rhombohedral In2Ga2Sb3P (R3m)
functional: DFT-PBE
cell parameter a: 4.430 Å
c-axis length: 43.63 Å
crystallographic density D_x: 5.143 g cm⁻³
mean nearest-neighbour distance: 2.665 Å
distance from phosphorus to the closest atom in its first coordination shell: 2.575 Å
longest P bond length in the first coordination shell: 2.632 Å

trigonal SnMoS3Se (P3m1)
functional: rev-vdW-DF2
cell parameter a: 3.502 Å
c-axis length: 11.91 Å
crystallographic density D_x: 5.119 g cm⁻³
mean nearest-neighbour distance: 2.523 Å

zinc blende CdS (F-43m), +3% [001] uniaxial strain, lateral dimensions fixed
functional: PBEsol+D3(BJ)
computed minimum direct energy gap: 1.143 eV
measured: unstrained CdS (zincblende, F-43m): band gap = 2.4 eV (300 K, direct)

monoclinic InAl3Sb2As2 (C2)
functional: PET-OMAD-S+D3(BJ) (machine-learned potential)
modulus of rigidity (Hill average): 28.77 GPa
E_VRH: 74.33 GPa
ν (Hill average): 0.292
empirically estimated Vickers hardness: 4.345 GPa
v_L (polycrystal): 4.577 km/s
transverse elastic wave velocity in the polycrystal: 2.482 km/s

Nb2O5 (Pmmn), +2% uniaxial strain along [001], other dimensions held
functional: CHGNet 0.3.0 (machine-learned potential)
strain energy: 1.999 meV per atom
uniaxial stress (+ tensile, − compressive): 2.372 GPa

hexagonal Li2MgPb (P63/mmc), (10-10)-plane biaxial strain: +2.4%
functional: DFT-PBEsol
strain energy: 4.254 meV per atom
mean in-plane normal stress in the tension-positive convention: 1.332 GPa

tetragonal ScP2S4I (P4/mmm)
functional: r2SCAN+rVV10
density of states within about 0.2 eV of the Fermi energy: 0.270 states/eV per atom

rhombohedral AgGaSn2O6 (R3)
functional: SevenNet-0 (machine-learned potential)
modulus of rigidity (Hill average): 46.69 GPa
E_VRH: 125.9 GPa
C11: 249.2 GPa
C12: 135.6 GPa
C13: 84.65 GPa
C33: 177.9 GPa

h-BN, at p = 3 GPa
functional: rev-vdW-DF2
electron effective mass: 0.44 m_e

cubic BaZrO3 (Pm-3m), +2.4% [111] uniaxial strain, lateral dimensions fixed
functional: DFT-PBEsol
remark: without LO-TO splitting
highest-frequency Γ mode without LO–TO splitting: 480 cm⁻¹
measured: unstrained BaZrO3 (cubic perovskite, Pm-3m): highest zone-centre phonon = 516 cm⁻¹ (single crystal, infrared reflectivity with Kramers-Kronig analysis)

trigonal Co2CuIn (P3m1)
functional: LAK
computed E_g: 0.00 eV

tetragonal Zn2GeO4 (I-42d)
functional: rigid-ion Morse (force field)
volume: 12.0 Å3/atom
measured: Zn2GeO4 (R-3): volume = 13.41 Å³/atom (diffraction)

BaSrTi2O6 (Pm), +0.8% biaxial strain in the (100) plane
functional: rigid-ion Morse (force field)
volume: 12.5 Å3/atom

monoclinic ordered Sc0.875In0.125N (P2/m)
functional: mBJ
computed E_g: 1.37 eV

tetragonal Sr2IrNiO6 (I4/m), at p = 16 GPa
functional: optB88-vdW
magnetic moment: 0.35 μB per atom

tetragonal Ta3Ga2 (P4/mbm), (110) plane strained biaxially by +2%, remaining dimensions unchanged
functional: PET-OMat-S (machine-learned potential)
strain energy: 16.51 meV per atom
mean in-plane normal stress in the tension-positive convention: 7.486 GPa

cubic ordered Sn0.5Si0.5O2 (F-43m)
functional: DFT-PBE
volume: 22.9 Å3/atom

trigonal ordered SnS0.5Se1.5 (P-3m1), P-3m1 site ordering, fraction of unlike pairs = 12%
functional: DFT-HSE06
remark: doubtful: it includes the strain energy of another functional's geometry
energy relative to the ordered P3m1 structure: 0.207 meV per atom

δ-NbN
functional: DFT-PBE
ν (Hill average): 0.319
v_L (polycrystal): 7.638 km/s
transverse elastic wave velocity in the polycrystal: 3.935 km/s
Debye temperature from elastic wave velocities: 594.9 K
measured: Poisson's ratio = 0.26 (sound velocity), Debye temperature = 363 K (calorimetric, heat capacity); NbN (hexagonal epsilon-NbN, P63/mmc): longitudinal speed of sound = 8.77 km/s (ceramic, 300 K, ultrasonic interferometry), transverse speed of sound = 4.91 km/s (ceramic, 300 K, ultrasonic interferometry)

monoclinic ZrTi2PdSi4 (Pm), +1.5% uniaxial deformation along [010]
functional: DFT-PBEsol
remark: doubtful: the average over energy may be far from the value at the Fermi level itself, and can even change the other way
density of states within about 0.2 eV of the Fermi energy: 0.617 states/eV per atom

Pb2TiSnO6 (R3m)
functional: DFT-HSE06
computed minimum direct energy gap: 4.057 eV

Fe2AlB2 MAB phase, (100)-plane biaxial strain: -0.5%
functional: SevenNet-l3i5 (machine-learned potential)
strain energy: 0.217 meV per atom
mean in-plane normal stress in the tension-positive convention: -0.744 GPa

GaB3P4 (P-43m)
functional: PBE+D3(BJ)
remark: doubtful: the gap is so narrow that the bands may be inverted
electron effective mass: 0.23 m_e

monoclinic ordered NiGe0.5Si0.5 (P21/m), (100)-plane biaxial strain: +0.8%
functional: DFT-PBEsol
longest Ge bond length in the first coordination shell: 2.787 Å
strain perpendicular to the (100) plane: -0.811 %